DFT results

formula	symmetry	system	theory	remark	theoretical lowest direct bandgap [eV]	experimental value
HgPbO3	R-3, rhombohedral	(11-20)-oriented surface, slab thickness = 8.7 Å	DFT-HSE06	-	1.158	-
lanthanum diselenide (LaSe2)	Immm, orthorhombic	(100)-oriented surface, slab thickness = 4.3 Å	GW (G₀W₀@r2SCAN)	-	3.961	-
BaPdCl4	Pbcn, orthorhombic	(010)-oriented surface, slab thickness = 6.2 Å	DFT-HSE06	-	3.159	-
sodium azide (NaN3)	R-3m, rhombohedral	(10-10)-oriented surface, slab thickness = 7.4 Å	DFT-HSE06	-	2.436	-
MgSnSi2O6	R3, rhombohedral	sheet, 1L	rev-vdW-DF2	-	3.670	-
RbSrCl3	Pnma, orthorhombic	(001)-oriented surface, slab thickness = 7.6 Å	HISS	-	6.423	-
Ag2SiSe3	Cmc21, orthorhombic	(100)-oriented surface, slab thickness = 12.0 Å	DFT-HSE06	-	2.187	-
KTlSe3	Cmc21, orthorhombic	(110)-oriented surface, slab thickness = 18.0 Å	HISS+SOC	-	1.666	-
RbKMgH4	I4mm, tetragonal	(100)-oriented surface, slab thickness = 10.1 Å	sX-LDA	-	2.923	-
MgCdZnSe3	P63mc, hexagonal	(10-10)-oriented surface, slab thickness = 7.2 Å	DFT-HSE06	-	2.652	-
ordered Hg0.2Zn0.8Se0.2Te0.8	R3m, rhombohedral	(11-20)-oriented surface, slab thickness = 4.3 Å	DFT-PBEsol	-	2.082	-
MgSn7O8	Amm2, orthorhombic	sheet, 2L	r2SCAN+D3(BJ)	-	1.794	-
Li2CdGeS4	Pmn21	-	HSEsol	-	3.367	band gap 3.15 eV
Ag2TlAsS4	I222	(010) surface, 13.6 Å film	HISS	doubtful: the cells may differ in a second way, such as a distortion that only some of them made, so their differences needn't come from the stated change	2.643	-
Rb2CdSnTe4	I-42m, tetragonal	(100)-oriented surface, slab thickness = 8.8 Å	DFT-PBEsol	-	1.341	-
In5N2As2Sb	Cm	(010) surface, 8.0 Å film	DFT-HSE06	-	1.155	-